At the GGA-PBEsol level, orthorhombic CuCrTiS4 [No. 74] (+1% (100) biaxial strain, out-of-plane dimension fixed) shows a net magnetization of 0.42 Bohr magnetons per atom.
At the GGA-PBEsol level, hexagonal Mn2CoNiGe2 [No. 187] (under biaxial strain of -0.5% in the (0001) plane) shows a unit-cell edge length a of 4.006 Å, a c of 5.110 Å, a density ρ of 8.718 g/cc, a nearest-neighbor distance averaged over all atoms of 2.388 Å, a shortest Mn–neighbor distance in the first coordination shell of 2.539 Å and a largest Mn–ligand distance in the first coordination shell of 2.646 Å.
According to GGA-PBE, HgBa2Ca2Zn3O8 [P4/mmm] (+0.8% uniaxial strain along [100]) has a density of states within about 0.4 eV of the Fermi energy of 0.126 states/eV per atom.
According to HSE06@PBE, rhombohedral SrGa2HfO6 [No. 155] has a computed band gap of 5.05 eV.
As measured, As (R-3m) has a volume of 21.52 Å³/atom (299 K, diffraction). According to SCAN, simple cubic arsenic has a volume per atom of 19.6 A^3/atom.
According to GGA-PBE, a 2D sheet of Sb2STe2 has a CBM depth below vacuum of 4.42 eV.
At the LDA level, delta3-molybdenum mononitride (under biaxial strain of +1% in the (0001) plane) shows an out-of-plane strain normal to (0001) of -0.612 %.
According to GGA-PBEsol, a 2D sheet of HfZrTaSe6 (-0.75% in-plane biaxial strain) has a nearest-neighbor distance averaged over all atoms of 2.612 Å, a thickness d from the bottommost to the topmost atom of 3.280 Å, a shortest Ta–neighbor distance in the first coordination shell of 2.579 Å and a largest Ta–ligand distance in the first coordination shell of 2.595 Å.
At the r²SCAN level, rhombohedral SnGeSSe [No. 160] shows an E_form of -0.28 eV atom⁻¹.
According to GFN1-xTB (tight binding), monoclinic Ga3AlSbAs3 [No. 8] has a compression modulus of 58 GPa.
According to HSE06@PBE, trigonal Cd2ZnSeTe2 [No. 156] (+1.5% (0001) biaxial strain, out-of-plane dimension fixed) has a computed band gap of 1.11 eV.
At the r2SCAN+rVV10 level, tetragonal WMoO6 [No. 123] (P4/mmm chemical order, 67% hetero-pairs) (remark: doubtful: it includes the strain energy of another functional's geometry) shows a total energy with respect to the Fm-3m-ordered phase of -0.436 meV/atom.
According to GGA-PBE, tetragonal Pb5SSeTe3 [No. 107] has a hole conductivity effective mass (directional harmonic mean) of 0.154 mₑ.
According to GGA-PBE, a sheet of ReSeTe has a density of states within about 0.2 eV of the Fermi energy of 0.824 states/eV per atom.
At the GGA-PBE level, cubic VCoSi [No. 216] (ε_[001] = +2%, uniaxial) shows an E_strain of 3.834 meV/atom and a stress along the uniaxial loading direction (positive for tension) of 4.651 GPa.
At the revTPSS level, rhombohedral LaBiFe2O6 [No. 146] shows a net magnetization of 0.00 Bohr magnetons per atom.
According to GGA-PBEsol, Ta4Co6RhCu [Cm] has a density of states within about 0.4 eV of the Fermi energy of 1.273 states/eV per atom, an electron spin polarization in an energy window around EF of -8.01 % and a highest spin moment of any atom of 0.883 μ_B.
Experimentally, unstrained PbS (rocksalt, Fm-3m) has a smallest direct gap of 0.41 eV (300 K, direct). At the HSE06@PBE level, cubic PbS (lead sulphide) [No. 225] (in the BaS lattice) shows a computed minimum direct band gap of 1.435 eV.
At the GGA-PBE level, Cs2CuAlBr6 [P4/mmm] shows a density of states within about 0.2 eV of the Fermi energy of 0.118 states/eV per atom.
According to EAM (force field), cubic Mo3Pt [No. 221] (remark: without LO-TO splitting) has a maximum zone-center phonon frequency (no LO-TO splitting) of 190 cm-1.
According to r²SCAN, orthorhombic AlGaO3 [No. 62] (in the ScGaO3 lattice) has a nearest-neighbor distance averaged over all atoms of 1.876 Å and an average of the 6 shortest interatomic distances from the Al site of 2.153 Å.
At the LDA level, TiS2 [P-3m1] (-3% biaxial strain in the (0001) plane) (remark: without LO-TO splitting) shows a maximum zone-center phonon frequency (no LO-TO splitting) of 409 cm-1.
According to GGA-PBEsol, InGa2AlSb4 [Cm] (remark: doubtful: the gap is so narrow that the bands may be crossed or inverted) has a computed minimum direct band gap of 0.026 eV.
At the vdW-DF level, FeMnSSe [R3m] (+1.2% biaxial strain in the (10-10) plane) (remark: doubtful) shows a density of states within about 0.2 eV of the Fermi energy of 0.443 states/eV per atom and an electron spin polarization in an energy window around EF of 60.55 %.